Simulation summary

At the rev-vdW-DF2 level, a (100)-oriented TiNbGe2Si2 surface (space group C2) (8.5-Å-thick slab) shows an electron work function of 4.46 eV.
At the PBEsol+SOC level, a thin film exposing the (110) face of iron monosilicide (film thickness ~14 Å) shows an electron work function of 5.03 eV.
According to r2SCAN+rVV10, the point defect Sc_{Pt} in 1T-platinum(IV) selenide (1 out of 9) has a DOS near EF (about ±0.4 eV) of 0.217 states/eV per atom.
At the DFT (r2SCAN) level, a thin film exposing the (100) face of HfNbAg (roughly 8 Å in thickness, outermost Ag sites occupied by Au) shows an electron work function of 3.76 eV.
According to SevenNet-0 (machine-learned potential), a neutral Nb interstitial in NbW2MoS8 (space group Pmm2) (24-atom cell, from the pure elements) (remark: doubtful: it includes the strain energy of another functional's geometry) has an E_form of 0.09 eV.
According to hybrid DFT (HSE06), the point defect Cd_{Mg} (site 3 of 3) in Mg2Pt3Al (space group Cmmm) (1 out of 12) has a substitution energy E_sub of 0.89 eV.
According to DFT-PBEsol, the point defect Sn_{Mg} (next to 2 Ca and 10 Mg) in CaMg14Hf (space group P-6m2) (1 out of 28) has a DOS near EF (about ±0.4 eV) of 0.537 states/eV per atom.
At the DFT (LDA) level, a 2D slab of WReSSe3 (space group Pmn21) (2-layer) (remark: doubtful: the cells may differ in a second way, such as a distortion that only some of them made, so their differences needn't come from the stated change) shows a DOS near EF (about ±0.2 eV) of 0.453 states/eV per atom.
According to sX-LDA, Mg2Si (space group P4/nmm) has a DOS near EF (about ±0.2 eV) of 0.253 states/eV per atom.
At the HISS level, the point defect P_{Se} in AuGaSe2 (space group P42/m) (1 out of 16) shows a theoretical largest eigenvalue gap in the neighborhood of the Fermi level of 2.072 eV, a theoretical E_LUMO − E_HOMO of 2.072 eV, a total spin moment per cell of 1 Bohr magnetons and a maximum spin magnetic moment on a single atom of 0.411 Bohr magnetons.
According to DFT (r2SCAN), the point defect Ru_{Nb} in niobium hemicarbide (space group P-3m1) (1 out of 18) has a DOS near EF (about ±0.4 eV) of 0.440 states/eV per atom.
According to r2SCAN+SOC, LuO2 (space group C2/m) has a cell volume per atom of 12.1 Å3/atom.
At the DFT-PBEsol level, a (100)-oriented Mn3Al2B2 surface (space group Cmmm) (4.3-Å-thick slab) shows a specific surface energy of 3.09 J/m^2.
At the N12 level, Bi substituting for Sn (next to 4 S and 2 Te) in a sheet of Sn2S3Te (1 in 12) (remark: doubtful) shows a total spin moment per cell of 0.467 Bohr magnetons and a maximum spin magnetic moment on a single atom of 0.050 Bohr magnetons.
At the DFT (r2SCAN) level, a thin film exposing the (10-11) face of Zn4Al (film thickness ~10 Å, {733}-oriented with respect to the parent cubic axes, Cd in place of the outermost Zn) shows a theoretical energy gap of 0.00 eV.
At the hybrid DFT (HSE06) level, Nb2CrRu (space group P4/mmm) shows a theoretical energy gap of 0.00 eV.
According to DFT (r2SCAN), the neutral point defect V_{In} (site 1 of 5) in In5AlAs2Sb4 (space group P1) (36-atom cell, μi = μi(pure element)) (remark: doubtful) has an E_form of 3.31 eV.
According to hybrid DFT (HSE06), the (100) surface of In6P5As (space group C2) (18.8 Å film) has a theoretical min. direct gap of 1.492 eV.
At the EAM (force field) level, Fe2Co3Pd3 (space group P3m1) shows a bulk elastic modulus of 167 GPa.
At the DFT (r2SCAN) level, a (10-10)-oriented Sc3IrGa2Al3 surface (space group P-62m) (11.5-Å-thick slab) shows a specific surface energy of 1.75 J/m^2.
At the PET-MAD-S 1.6 (machine-learned potential) level, a (010)-oriented YTaN2 surface (space group Pnma) (8.0-Å-thick slab) shows a specific surface energy of 2.16 J/m^2.
At the HISS level, Co8Ga (space group I4/mmm) shows a magnetic moment of 1.49 μB/atom.
At the TM level, BaAu3TlIn2 (space group Pm) (remark: doubtful: it includes the strain energy of another functional's geometry) shows a BaAu3In3–BaAu3Tl3 mixing energy (Pmmn endmembers as reference) of 2.570 meV/atom.
When NaFeO2 (β, Pna21) is measured, the ordered moment is 4.2 μB (for Fe, 290 K). At the hybrid DFT (HSE06) level, sodium ferrite (space group Pc) shows a theoretical largest eigenvalue gap in the neighborhood of the Fermi level of 4.641 eV, a theoretical E_LUMO − E_HOMO of 4.641 eV and a maximum spin magnetic moment on a single atom of 3.885 Bohr magnetons.
At the revTPSS level, Cs2KMoCl6 (space group Fm-3m) shows a directional harmonic mean hole mass ⟨1/mh*⟩⁻¹ of 3.540 mₑ and a maximum spin magnetic moment on a single atom of 2.420 Bohr magnetons.
According to PET-OMat-S (machine-learned potential), CoNi2Cu2 (space group P-3m1) has a VRH shear modulus G of 73.31 GPa, an E_VRH of 192.8 GPa, a single-crystal elastic constant C11 of 292.8 GPa, a single-crystal elastic constant C12 of 135.3 GPa, a single-crystal elastic constant C13 of 96.61 GPa and a single-crystal elastic constant C33 of 317.5 GPa.
According to r2SCAN+D3(BJ), a 2D slab of Al2Se5 (space group C2/m) (1 monolayer) has a directional harmonic mean hole mass ⟨1/mh*⟩⁻¹ of 1.647 mₑ.
According to PET-OMat-S (machine-learned potential), Y2Fe2CSi2 (space group C2/m) has a bulk elastic modulus of 127 GPa.
According to DFT-PBEsol, the point defect Pd_{Al} in β1-Cu3Al (1 out of 8) has a DOS near EF (about ±0.4 eV) of 0.272 states/eV per atom.
According to HSEsol, L21 Zr2TiAl has a theoretical energy gap of 0.00 eV.
According to r2SCAN+D3(BJ), the point defect Ti_{Nb} in K2TaNbO6 (space group Cm) (1 out of 4) (remark: doubtful: it includes the strain energy of another functional's geometry) has a substitution energy E_sub of 1.59 eV.
Measurements on Ba2YSbO6 (Fm-3m) find a = 8.403 Å. According to DFT-PBEsol, double perovskite Ba2YSbO6 has an a-axis lattice constant of 8.398 Å.